DFT-PBEsol predicts that KIrS2 in P-3m1 (remark: without LO-TO splitting) has a top zone-centre optical mode of 345 cm⁻¹.

MACE-MPA-0 (machine-learned potential) gives Zr3Co4Zn in R-3m (remark: without LO-TO splitting) a top zone-centre optical mode of 212 cm⁻¹.

DFT-r2SCAN gives MgZnS2 in I-42d (at 3 GPa) (remark: without LO-TO splitting) a top zone-centre optical mode of 380 cm⁻¹.

DFT-PBEsol gives Cd6S5Se in C2/m (remark: without LO-TO splitting) a top zone-centre optical mode of 261 cm⁻¹.

DFT-HSE06 gives CdZn3Se2Te2 in R3m (+2.25% uniaxial deformation along [11-20]) (remark: without LO-TO splitting) a top zone-centre optical mode of 221 cm⁻¹.

PET-OMAD-S (machine-learned potential) predicts that YZrB4 in P6/mmm (remark: without LO-TO splitting) has a top zone-centre optical mode of 715 cm⁻¹.

DFT-r2SCAN predicts that SrAl2Te4 in Cccm (remark: without LO-TO splitting) has a top zone-centre optical mode of 361 cm⁻¹.

BEEF-vdW predicts that HfS in I41md (remark: without LO-TO splitting) has a top zone-centre optical mode of 353 cm⁻¹.

PET-MAD-S 1.6 (machine-learned potential) gives BaZr2As2 in I4/mmm (remark: without LO-TO splitting) a top zone-centre optical mode of 256 cm⁻¹.

DFT-HSE06 predicts that Ti2HfBi in P4/mmm (remark: without LO-TO splitting) has a top zone-centre optical mode of 228 cm⁻¹.

PET-OMat-S (machine-learned potential) gives NbNi5 in P-62m (remark: without LO-TO splitting) a top zone-centre optical mode of 286 cm⁻¹.

rev-vdW-DF2 gives AgGaSTe in I2_12_12_1 (remark: without LO-TO splitting) a top zone-centre optical mode of 304 cm⁻¹.

DFT-PBEsol predicts that TaNbCo3Cu in R3m (remark: without LO-TO splitting) has a top zone-centre optical mode of 393 cm⁻¹.

DFT-PBEsol predicts that Ba2LaRuO6 in R-3 (-1% uniaxial deformation along [11-20]) (remark: not the ground state; without LO-TO splitting) has a top zone-centre optical mode of 729 cm⁻¹.

DFT-HSE06 predicts that Sr2Au3Ge in R-3m (+0.75% biaxial strain in the (0001) plane) (remark: without LO-TO splitting) has a top zone-centre optical mode of 141 cm⁻¹.

DFT-PBEsol predicts that YGa4AlP6 in P3m1 (remark: without LO-TO splitting) has a top zone-centre optical mode of 432 cm⁻¹.

PET-OMat-S (machine-learned potential) predicts that GeSi4C in Imm2 (on the lattice of SnSi4C) (remark: without LO-TO splitting) has a top zone-centre optical mode of 527 cm⁻¹.

DFT-r2SCAN predicts that Al5NAs4 in Imm2 (remark: without LO-TO splitting) has a top zone-centre optical mode of 658 cm⁻¹.

DFT-PBEsol predicts that SnO2 (tin dioxide) in I4/m (in the PbO2 lattice) (remark: without LO-TO splitting) has a top zone-centre optical mode of 579 cm⁻¹. Measurements on unstrained SnO2 (rutile, P42/mnm) find a highest zone-centre phonon of 776 cm⁻¹ (single crystal, B2g, Raman).

DFT-PBEsol gives Ti2NbAl5 in Pmm2 (remark: without LO-TO splitting) a top zone-centre optical mode of 361 cm⁻¹.

DFT-r2SCAN gives Heusler HfCo2Ga (remark: without LO-TO splitting) a top zone-centre optical mode of 218 cm⁻¹.

DFT-PBEsol predicts that RhPt2Zn in I-4m2 (remark: without LO-TO splitting) has a top zone-centre optical mode of 212 cm⁻¹.

DFT-PBEsol predicts that ZrTiV2N4 in Pmmm (remark: without LO-TO splitting) has a top zone-centre optical mode of 647 cm⁻¹.

DFT-r2SCAN predicts that NbCo4Al in F-43m (under uniaxial strain of +1.5% in the [001] direction, other dimensions fixed) (remark: without LO-TO splitting) has a top zone-centre optical mode of 387 cm⁻¹.

r2SCAN+D3(BJ) predicts that SO2 (sulfur dioxide) in Aea2 (remark: without LO-TO splitting) has a top zone-centre optical mode of 1321 cm⁻¹. When it is measured, the highest zone-centre phonon is 1322 cm⁻¹ (infrared absorption).

DFT-PBEsol predicts that Ni5GeSi in P4/mmm (remark: without LO-TO splitting) has a top zone-centre optical mode of 416 cm⁻¹.

DFT-PBEsol predicts that NiAu2Si in I4/mmm (remark: without LO-TO splitting) has a top zone-centre optical mode of 209 cm⁻¹.

DFT-r2SCAN gives YNiMnZn in R3m (remark: without LO-TO splitting) a top zone-centre optical mode of 250 cm⁻¹.

MACE-MPA-0+D3(BJ) (machine-learned potential) predicts that ZrCl3Br in Pmn2_1 (remark: without LO-TO splitting) has a top zone-centre optical mode of 408 cm⁻¹.

DFT-PBEsol gives Hf2TiNbN in P4/mmm (remark: without LO-TO splitting) a top zone-centre optical mode of 615 cm⁻¹.

MACE-MPA-0 (machine-learned potential) predicts that NaCuAsO4 in I-4 (remark: without LO-TO splitting) has a top zone-centre optical mode of 736 cm⁻¹.

rev-vdW-DF2 predicts that Al (aluminum) in Cmcm (remark: without LO-TO splitting) has a top zone-centre optical mode of 328 cm⁻¹.